DFT results

Task: estimate the WC result for ordered In0.75Ga0.25As (R3m, #160) (on the lattice of In3GaP4) (remark: doubtful: the gap is so narrow that the bands may be crossed or inverted).
Answer: calculated minimum direct energy gap 0.116 eV
As measured, unstrained In0.75Ga0.25As (alloy, F-43m) has a band gap of 0.57 eV (12 K, band-to-band photoluminescence peak).

Q: What does PBE give for LaYAl2O6 (R32, #155)?
A: The heat of formation is -3.43 eV atom⁻¹.

Task: estimate the r²SCAN result for Mn (Fm-3m, #225) (at 6 GPa).
Answer: DOS near E_F (about ±0.2 eV) 1.278 states/eV per atom and mean magnitude of the group velocity on the Fermi surface 4.438 10⁵ m/s

Task: estimate the PBE+D3(BJ) result for ordered In0.5Ga0.5S0.25Se0.75 (P3m1, #156).
Answer: heat of formation -0.52 eV atom⁻¹